First-principles data

Within DFT (r2SCAN), MgPtAl [P4/nmm] is found to have a volume of 18 Å³ per atom. Li2BiInS4 [Imma] was studied in DFT (r2SCAN), where its static dielectric constant equals 56. LiNbCl6 [R-3] was studied in the Bethe-Salpeter equation (on r2SCAN's bands), where its binding energy of the lowest singlet exciton by the Bethe-Salpeter equation equals 1.435 eV, its height of the first bright exciton above the lowest singlet equals 439 meV, its total oscillator strength of the first bright exciton equals 0.29 per nm³ and its height of the lowest singlet exciton above the lowest triplet equals 268.2 meV. Ba2NiRhN2 [Pmmm] was studied in DFT (r2SCAN), where its resistivity at 300 K equals 10 μΩ cm. L10 PdZn [P4/mmm] was studied in r2SCAN+rVV10, where its formation energy equals -0.6 eV per atom. CaHg2O2 [C2/m] was studied in r2SCAN+rVV10, where its net magnetic moment equals 0.0 μB per atom. Ba2CdWO6 [I4/m] was studied in hybrid DFT (HSE06), where its theoretical band gap equals 4.7 eV. Within r2SCAN+rVV10, Rb2AgSbI6 [R-3] is found to have a net magnetic moment of 0.0 μB per atom. Heusler ScNi2Ga was studied in DFT-PBEsol, where its rise of pressure for each kelvin at fixed volume and 300 K by PBEsol equals 6.24 MPa/K. Within r2SCANh, Mn(OH)Br [P63mc] is found to have a band gap by r2SCANh of 3.81 eV and an excess of the least direct gap over the band gap by r2SCANh of 0.00 eV. brannerite-type ThTi2O6 was studied in r2SCAN+rVV10, where its net magnetic moment equals 0.0 μB per atom. LiF [R3m] was studied in DFT (r2SCAN), where its hydrostatic piezoelectric coefficient equals 3.3 pC/N, its least principal strain coefficient in a field along the polar axis equals -10.8 pC/N, its largest piezoelectric shear coefficient equals 29.8 pC/N and its largest coupling of a shear thickness vibration equals 30.0 %. LiGe2N3 [Cmc21] was studied in DFT (r2SCAN), where its electronic permittivity equals 4.82, its lowest optical vibration at Γ equals 166 cm⁻¹, its highest vibration at Γ, with the longitudinal shift equals 957 cm⁻¹ and its polar coupling factor 1/ε∞ − 1/ε0 equals 0.0978. Within r2SCAN+rVV10, from the Fermi surface, Sr2Pr5Pt7 [Cmcm] is found to have a mean plasma frequency of 3.68 eV. NpTc3C [Pm-3m] was studied in DFT (r2SCAN), where its volume equals 14 Å³ per atom. Within r2SCAN with spin-orbit coupling, vacancy-ordered double perovskite K2PdCl6 is found to have a spin splitting at the conduction edge in r2SCAN of 0.000 meV, a spin splitting at the valence edge in r2SCAN of 0.000 meV, a split-off energy of the valence edge in r2SCAN of 0.068 eV, a linear coefficient of the conduction edge's spin splitting in r2SCAN of 0.00 eV Å and a linear coefficient of the valence edge's spin splitting in r2SCAN of 0.00 eV Å. NaInTe2 [I4/mcm] was studied in DFT (r2SCAN), where its electronic permittivity equals 8.19. Within r2SCAN+rVV10, Tl2TiF6 [P-3m1] is found to have a formation energy of -3.0 eV per atom. Within DFT (LDA), Tc2H [P-31m] is found to have a volume of 10 Å³ per atom. Within r2SCAN+rVV10, for the best-conducting or the mean polarisation, SrHf2N3 [P-3m1] is found to have an energy of the lowest plasmon for the best-conducting or the mean polarisation of 1.93 eV. Within hybrid DFT (HSE06), NaHgBS3 [P-6c2] is found to have a theoretical least direct gap of 3.12 eV. Within DFT (r2SCAN), Ti3SnC2 [P-3m1] is found to have a net magnetic moment of 0.0 μB per atom. AuGeAs [P213] was studied in r2SCAN+rVV10, where its volume equals 19 Å³ per atom. LaRuB4 [Cmmm] was studied in DFT (r2SCAN), where its theoretical band gap equals 0.0 eV. Rb2KInF6 [I4/m] was studied in DFT (r2SCAN) (remark: without LO-TO splitting), where its highest zone-center phonon frequency equals 499 cm⁻¹. Experiment gives Rb2KInF6 (Fm-3m) a highest zone-centre phonon of 507 cm⁻¹ (Raman scattering). Within a calculation of effective masses (r2SCAN on HSE06's structure, without spin-orbit coupling), La4O5Te [P-3m1] is found to have a hole mass in the lightest direction of 0.55 mₑ, a holes' distance to the next band at their edge of 0.00 eV, an electrons' least distance to the next band, among the states near their edge of 0.29 eV and a holes' least distance to the next band, among the states near their edge of 0.00 eV. Within DFT (r2SCAN), Ta2TcRu [Fm-3m] is found to have a formation energy of -0.5 eV per atom. KSnF3 [P-1] was studied in DFT (r2SCAN), where its density equals 3.83 g/cm³, its energy above competing phases equals -21 meV/atom and its cohesive energy equals 4.06 eV/atom. Within DFT (r2SCAN), ThAu [Cmcm] is found to have a net magnetic moment of 0.2 μB per atom. Li2MgGa3 [R-3m] was studied in DFT (r2SCAN), where its states at Fermi level equals 0.22 per eV per atom. Within hybrid DFT (HSE06), SrCu2SnSe4 [Ama2] is found to have a theoretical least direct gap of 1.47 eV. trigonal SbI3 was studied in r2SCAN+D4, where its frequency of ¹²¹Sb's highest NQR line equals 0.2 MHz.